DFT results

* rock-salt HfN (Fm-3m), -0.5% isotropic strain within the (001) plane: r2SCAN meta-GGA density of states within about 0.2 eV of the Fermi energy 0.289 states/eV per atom, average Fermi velocity 11.30 10⁵ m/s
* TaSiAs (P4/nmm): DFT (PBE) density of states within about 0.2 eV of the Fermi energy 0.262 states/eV per atom
* Heusler MnRh2Sn (Fm-3m): PW91 density of states within about 0.2 eV of the Fermi energy 0.499 states/eV per atom, average Fermi velocity 4.201 10⁵ m/s, near-E<sub>F</sub> spin polarization 10.21 %, maximum local spin moment 3.707 μB
* FeSb2 (Pnnm), started as Pnnm: DFT (PBEsol) (remark: doubtful) density of states within about 0.2 eV of the Fermi energy 0.490 states/eV per atom
* ZnZrO3 (Pm-3m), at 6 GPa: DFT-LDA (remark: doubtful) density of states within about 0.2 eV of the Fermi energy 0.248 states/eV per atom
* fcc Ti, -1.5% isotropic strain within the (110) plane: DFT (PBEsol) density of states within about 0.2 eV of the Fermi energy 1.611 states/eV per atom, average Fermi velocity 3.647 10⁵ m/s, strain energy per atom 4.857 meV atom⁻¹, avg. in-plane stress (+ = tension) -2.777 GPa
* lanthanum manganese silicide LaMnSi<sub>2</sub> (Cmcm), -3% isotropic strain within the (100) plane: DFT-LDA density of states within about 0.2 eV of the Fermi energy 0.594 states/eV per atom, near-E<sub>F</sub> spin polarization -22.79 %, maximum local spin moment 1.510 μB; vs experiment: unstrained LaMnSi2 (Cmcm): ordered moment 2.07 μB (for Mn, 2 K, neutron powder diffraction)
* tantalum indium selenide TaInSe<sub>2</sub> (P-6m2), [0001]–[1-100] shear strain: +1.5%: DFT (PBE) density of states within about 0.2 eV of the Fermi energy 0.455 states/eV per atom, average Fermi velocity 4.482 10⁵ m/s, strain energy per atom 0.077 meV atom⁻¹, τ<sub>shear</sub> 0.061 GPa
* Sn<sub>2</sub>Si<sub>2</sub>CGe<sub>3</sub> (R3m), pressurized to 3 GPa: r2SCAN meta-GGA density of states within about 0.2 eV of the Fermi energy 0.172 states/eV per atom
* indium telluride In<sub>2</sub>Te<sub>3</sub>, two-dimensional crystal: r2SCAN+SOC (remark: doubtful) density of states within about 0.2 eV of the Fermi energy 0.308 states/eV per atom
* NbTaCSi (R3m): DFT (PBEsol) density of states within about 0.2 eV of the Fermi energy 0.669 states/eV per atom, average Fermi velocity 4.899 10⁵ m/s
* GeBiInTe<sub>4</sub> (I-4m2), pressurized to 6 GPa: DFT (PBEsol) (remark: doubtful) density of states within about 0.2 eV of the Fermi energy 0.274 states/eV per atom
* TiOHCl (Pmm2), -1.6% isotropic strain within the (001) plane: DFT-LDA density of states within about 0.2 eV of the Fermi energy 0.573 states/eV per atom, average Fermi velocity 1.872 10⁵ m/s, near-E<sub>F</sub> spin polarization -22.84 %, maximum local spin moment 0.222 μB
* NbW2S6, sheet, -2.4% uniaxial strain along a shortest lattice vector: GFN1-xTB (tight binding) density of states within about 0.2 eV of the Fermi energy 0.662 states/eV per atom, strain energy per atom 5.277 meV atom⁻¹, uniaxial stress as force per unit width (positive for tension) -2.324 N/m
* barium tantalum oxide BaTaO<sub>3</sub> (Pm-3m): PBE+U density of states within about 0.2 eV of the Fermi energy 0.243 states/eV per atom
* HfTi<sub>3</sub>CN<sub>3</sub> (Amm2), +0.75% isotropic strain within the (100) plane: WC density of states within about 0.2 eV of the Fermi energy 0.377 states/eV per atom
* Cr3Si-type Nb<sub>3</sub>Sb, ε_[001] = +0.8%, uniaxial: DFT (PBE) (remark: doubtful) density of states within about 0.2 eV of the Fermi energy 0.491 states/eV per atom
* WS2 (P42/mnm), on the lattice of SnS2: DFT (PBE) density of states within about 0.2 eV of the Fermi energy 1.251 states/eV per atom
* FeNiO2 (P4/mmm), -0.75% biaxial strain in the (001) plane: DFT (PBEsol) density of states within about 0.2 eV of the Fermi energy 1.008 states/eV per atom, average Fermi velocity 1.884 10⁵ m/s, near-E<sub>F</sub> spin polarization -56.76 %, maximum local spin moment 3.730 μB, strain energy per atom 0.711 meV atom⁻¹, avg. in-plane stress (+ = tension) -1.466 GPa
* A15 RhV<sub>3</sub>: RPBE (remark: doubtful) density of states within about 0.2 eV of the Fermi energy 0.779 states/eV per atom
* WMoN2 (P-3m1), on the lattice of TaMoN2: LAK density of states within about 0.2 eV of the Fermi energy 0.435 states/eV per atom, average Fermi velocity 7.363 10⁵ m/s
* V<sub>5</sub>CN<sub>4</sub> (R-3m), pressurized to 3 GPa: DFT (PBEsol) density of states within about 0.2 eV of the Fermi energy 0.718 states/eV per atom
* CrWSiN (Pmm2), constrained to the WMoSiN lattice: DFT-LDA density of states within about 0.2 eV of the Fermi energy 0.628 states/eV per atom, average Fermi velocity 2.442 10⁵ m/s, near-E<sub>F</sub> spin polarization -12.53 %, maximum local spin moment 0.199 μB
* ScBN<sub>2</sub> (Aem2): vdW-DF-C09 density of states within about 0.2 eV of the Fermi energy 0.047 states/eV per atom
* PdNi<sub>2</sub> intermetallic (P6<sub>3</sub>/mmc), pressurized to 7.5 GPa: DFT (PBEsol) density of states within about 0.2 eV of the Fermi energy 1.939 states/eV per atom, near-E<sub>F</sub> spin polarization -68.71 %, maximum local spin moment 0.629 μB
* W2Si3C5 (I-4m2), -2% biaxial strain in the (001) plane: r2SCAN meta-GGA (remark: doubtful: the average over energy may be far from the value at the Fermi level itself, and can even change the other way) density of states within about 0.2 eV of the Fermi energy 0.347 states/eV per atom
* TiNiAl<sub>4</sub> intermetallic (Amm2), [100]–[001] shear strain: +3%: DFT (PBE) density of states within about 0.2 eV of the Fermi energy 0.536 states/eV per atom, strain energy per atom 3.562 meV atom⁻¹, τ<sub>shear</sub> 2.590 GPa
* ZrTiN2 (R-3m): DFT-LDA density of states within about 0.2 eV of the Fermi energy 0.378 states/eV per atom
* Ga<sub>2</sub>CCl<sub>2</sub> (P-3m1): LDA (VWN) density of states within about 0.2 eV of the Fermi energy 0.119 states/eV per atom
* TiTaRu<sub>2</sub> intermetallic (P4/mmm): DFT (PBEsol) density of states within about 0.2 eV of the Fermi energy 0.775 states/eV per atom, average Fermi velocity 3.459 10⁵ m/s
* nickel hydride Ni<sub>2</sub>H (R-3m), ε_[0001] = +0.5%, uniaxial: DFT-LDA density of states within about 0.2 eV of the Fermi energy 1.182 states/eV per atom, average Fermi velocity 2.126 10⁵ m/s, near-E<sub>F</sub> spin polarization -43.17 %, maximum local spin moment 0.185 μB
* SnMoS4 (P3m1): DFT (PBEsol) density of states within about 0.2 eV of the Fermi energy 0.223 states/eV per atom